| Formula | Space group | Method | Remark | Mean atomic volume [Å³ per atom] | observed |
|---|---|---|---|---|---|
| HfMn2P2 | I4/mmm | DFT-PBEsol | - | 12.8 | - |
| Ti4CdCu | Pmmn, No. 59 | DFT-PBEsol | - | 16.2 | - |
| Pb2TaRuO6 | R-3, No. 148 | DFT-PBEsol | - | 12.6 | - |
| Mn2Ir2Ni5 | C2/m | DFT-PBEsol | - | 11.5 | - |
| Nb3Co2Rh | Cm, No. 8 | MACE-MPA-0 (machine-learned potential) | - | 14.9 | - |
| Ca2YAgSe4 | P2/m, No. 10 | PET-OMAD-S (machine-learned potential) | - | 24.2 | - |
| V8Ru | I4/mmm, No. 139 | DFT-PBEsol | - | 12.9 | - |
| Tl3ClBr2 | Immm, No. 71 | DFT-PBEsol | - | 34.1 | - |
| HfTiPdCu | P4mm, No. 99 | DFT-PBEsol | - | 15.7 | - |
| YSc5SiSe3S2 | Cm, No. 8 | PET-MAD-S 1.6 (machine-learned potential) | - | 20.2 | - |
| Ta4Au | Fmmm, No. 69 | DFT-r2SCAN | - | 17.9 | - |
| K2SiAs2 | Ibam, No. 72 | MACE-MPA-0+D3(BJ) (machine-learned potential) | - | 28.5 | - |
| ordered Sn0.6Ge0.4 | R3m, No. 160 | DFT-r2SCAN | - | 30.1 | - |
| BaSrCu2Ge6 | Amm2 | DFT-HSE06 | - | 20.7 | - |
| Sc4Pb3Ge5 | Cm, No. 8 | optPBE-vdW | - | 21.9 | - |
| TaCrN | P31m, No. 157 | DFT-r2SCAN | - | 11.5 | - |
| In4AlAsSb4 | Cm, No. 8 | DFT-PBEsol | - | 31.9 | - |
| CuIn3 | P2_1/m, No. 11 | PET-OMAD-S (machine-learned potential) | doubtful | 21.0 | - |
| PtGe2 | Pnnm | DFT-r2SCAN | - | 17.7 | volume 17.39 Å³/atom (diffraction) |
| MgCd2Sc3Ta3 | Fmm2, No. 42 | PET-OMat-S (machine-learned potential) | - | 20.5 | - |
| BaEuCu2Ga4 | Amm2, No. 38 | MACE-MPA-0 (machine-learned potential) | - | 21.9 | - |
| Ba2NiO4 | I4/mmm, No. 139 | r2SCAN+rVV10 | - | 14.3 | - |
| SrSiS3 | Pm-3m | WC | - | 19.8 | - |
| bcc titanium | - | PET-OMat-S (machine-learned potential) | - | 17.2 | volume 17.68 Å³/atom (298 K, diffraction) |